Calculated properties

r²SCAN predicts that Ru6CoCu (space group Pm-3) (remark: doubtful: two programs disagree under PBEsol) has a 589 nm extinction coefficient of 4.579.
r²SCAN gives β-Y2NCl3 (space group C2/m, no. 12) (uniaxially strained by +2.4% along [010]) a calculated band-gap energy of 2.37 eV.
HSE predicts that Rh3Ni3Ru2Al8 (space group P4mm, no. 99) has a calculated band-gap energy of 0.00 eV.
r²SCAN predicts that Pb2PtO2F2 (space group I4/mmm, no. 139) (at the lattice parameters of Ba2PtO2F2) has an average nearest-neighbor distance ⟨dNN⟩ of 2.389 Å and a mean distance between the lead site and the 8 closest atoms of 2.728 Å.
GGA-PBEsol gives WIrCo2 (space group Cmcm, no. 63) a lattice parameter a of 5.292 Å, a unit-cell edge length b of 8.944 Å, a lattice constant c of 4.151 Å, a density ρ of 16.70 g/cm^3, an average nearest-neighbor distance ⟨dNN⟩ of 2.523 Å and a minimum first-shell coordination distance d_min of W of 2.522 Å.
GGA-PBEsol gives Ni4Al5 (space group P-1) a min. optical phonon freq. at Γ (imag. as negative) of 105.8 cm⁻¹.
PET-MAD-S 1.6 (machine-learned potential) gives Hg3Cd5S7Se (space group P3m1) a min. optical phonon freq. at Γ (imag. as negative) of 14.88 cm⁻¹.
r²SCAN predicts that Au2Cu2O3 (space group I41/amd, no. 141) (at the lattice parameters of Ag2Cu2O3) (remark: doubtful) has a density of states within about 0.4 eV of the Fermi energy of 0.216 states/eV per atom and a maximum spin magnetic moment on a single atom of 0.606 μB.
rev-vdW-DF2 gives gamma-GaSe (space group R3m) (at 4.5 GPa) a calculated minimum vertical band gap of 0.747 eV. In experiments on GaSe (R3m) at ambient pressure, the band gap is 2.01 eV (295 K, photoluminescence peak).
HSE gives Pd2Ni3GeSi3 (space group Amm2, no. 38) a calculated band-gap energy of 0.00 eV.
HSE gives Mg2SbAs3 (space group Cmc21) (at 0.5 GPa) a volume per atom of 27.3 Å³ per atom.
r2SCANh predicts that ilmenite NiTiO3 (space group R-3) (remark: doubtful: the run may have ended in a false, metastable or unconverged electronic or spin state) has a calculated band-gap energy of 3.63 eV.
r2SCAN+rVV10 predicts that FrRbMnF5 (space group Pmmm, no. 47) has a calculated band-gap energy of 1.70 eV.
GGA-PBEsol predicts that K2LiYb3S6 (space group C2/m, no. 12) (remark: doubtful: a missing or small moment may come from starting with too little spin, or none) has a density of states within about 0.4 eV of the Fermi energy of 3.102 states/eV per atom.
PET-OMat-S (machine-learned potential) predicts that Rh4NiFe5 (space group P3m1, no. 156) (remark: without LO-TO splitting) has a top zone-centre optical mode of 282 cm⁻¹.
mTASK predicts that C22H25Br2NO2S2Pb (space group P-1, no. 2) (remark: doubtful) has an orientationally averaged effective hole mass (harmonic average) of 4.498 m₀.
HSE gives FeWS2Se2 (space group C2/m, no. 12) (at the lattice parameters of SnWS2Se2) a magnetic moment of 0.62 μB/atom.
r²SCAN predicts that ZrTaAg8 (space group Cmmm, no. 65) has an enthalpy of formation of 0.11 eV atom⁻¹.
BEEF-vdW gives Ta4MoSSe9 (space group R3m, no. 160) (ε_biax = +1.2% in the (0001) plane) a calculated band-gap energy of 0.00 eV.
HSE gives Cd2HgZn2Te5 (space group R3m, no. 160) (ordered, space group R3m, 30% unlike pairs) (remark: doubtful: it includes the strain energy of another functional's geometry) a relative energy taking the R3m atomic ordering with 20% unlike-species pairs as zero of -0.359 meV/atom.
r²SCAN gives Cs3AuGe4 (space group Pmmn, no. 59) a lattice parameter a of 7.262 Å, a unit-cell edge length b of 13.15 Å, a lattice constant c of 6.158 Å, a density ρ of 5.005 g/cm^3 and an average nearest-neighbor distance ⟨dNN⟩ of 2.968 Å. When it is measured, a = 7.179, b = 12.993, c = 6.122 Å (on the paper's own axes).
r²SCAN gives TiW8 (space group I4/mmm, no. 139) a lattice parameter a of 9.514 Å, a lattice constant c of 3.165 Å, a density ρ of 17.60 g/cm^3 and an average nearest-neighbor distance ⟨dNN⟩ of 2.730 Å.
PET-MAD-S 1.6 (machine-learned potential) predicts that TiTaGaC (space group P-3m1, no. 164) has a C44 of 123.5 GPa, a Voigt-Reuss-Hill Poisson ratio ν_VRH of 0.225, a longitudinal wave speed cL in a polycrystal of 5.680 km s⁻¹, a polycrystalline transverse sound velocity of 3.383 km s⁻¹ and a ΘD (elastic) of 464.0 K.
GGA-PBEsol predicts that Pt6CuSb (space group P4/mmm, no. 123) (ordered, space group P4/mmm, 67% unlike pairs) has a volume per atom of 15.2 Å³ per atom.